Simulation summary

rSCAN run on trigonal intermetallic CoAgGa [P3m1, trigonal], no spin finished: volume per atom = 14.2 Å³ per atom
DFT (PBEsol) run on tetragonal ordered W0.75Mo0.25S3 [P4, tetragonal] finished: volume per atom = 24.0 Å³ per atom
PET-OMAD-S (machine-learned potential) run on WO3 [P-421m], +1.2% biaxial strain in the (001) plane finished: volume per atom = 14.1 Å³ per atom [experiment: unstrained WO3 (P21/c): volume 13.22 Å³/atom (diffraction)]
DFT (PBEsol) run on ZrHf3Si4 [Pmmm] finished: volume per atom = 17.1 Å³ per atom
DFT (PBEsol) run on tetragonal barium lead titanium oxide BaPbTi2O6 [I4mm, tetragonal] (remark: doubtful: it relaxed to a cell whose proportions differ from the given one's by over 8%) finished: volume per atom = 12.8 Å³ per atom
PET-OMat-S (machine-learned potential) run on trigonal indium gallium aluminum nitride InGa2Al3N6 [P3m1, trigonal], -1% uniaxial strain along [0001] finished: volume per atom = 11.8 Å³ per atom
DFT (PBEsol) run on Rh2FeSn [Fm-3m] finished: volume per atom = 14.7 Å³ per atom
GFN1-xTB (tight binding) run on cubic boron monoarsenide finished: volume per atom = 13.1 Å³ per atom [experiment: volume 13.63 Å³/atom (diffraction)]
PET-OMat-S+D3(BJ) (machine-learned potential) run on trigonal Mo3 S5 Se3 Ta1 [P3m1, trigonal], +3% biaxial strain in the (0001) plane finished: volume per atom = 19.5 Å³ per atom
PET-OMat-S (machine-learned potential) run on Ru2Al9 [P21/c], at 1.5 GPa finished: volume per atom = 16.2 Å³ per atom
DFT (PBE) run on tetragonal Ge1 In1 Sc1 Se4 [I-4m2, tetragonal] finished: volume per atom = 24.7 Å³ per atom
MACE-MPA-0 (machine-learned potential) run on orthorhombic scandium niobium germanide ScNbGe2 [Pmn21, orthorhombic] finished: volume per atom = 17.7 Å³ per atom
GFN1-xTB (tight binding) run on WMoSSe3 [P3m1] finished: volume per atom = 18.8 Å³ per atom
DFT-LDA run on TiPtNi2Si4 [Pm], at 15 GPa finished: volume per atom = 12.2 Å³ per atom
MACE-MPA-0 (machine-learned potential) run on Pb2ZrSnO6 [Amm2], -3% biaxial strain in the (100) plane finished: volume per atom = 14.2 Å³ per atom
SevenNet-l3i5+D3(BJ) (machine-learned potential) run on wurtzite carborundum, started as wurtzite finished: volume per atom = 10.3 Å³ per atom [experiment: volume 10.34 Å³/atom (diffraction)]